First-principles data

Experimentally, undoped CaMoO4 (I41/a) has a band gap of 3.87 eV (powder, optical band gap). At the HSE12s level, a Sc substitutional on Ca (ScCa) in scheelite-type CaMoO4 in I41/a (1 in every 8 substituted) shows a calculated maximum bandgap in the neighbourhood of the Fermi energy of 4.142 eV, a calculated HOMO-LUMO gap of 0.000 eV, a total spin moment m_s of the cell of 1 Bohr magnetons and a maximum site-projected spin moment of 0.256 Bohr magnetons.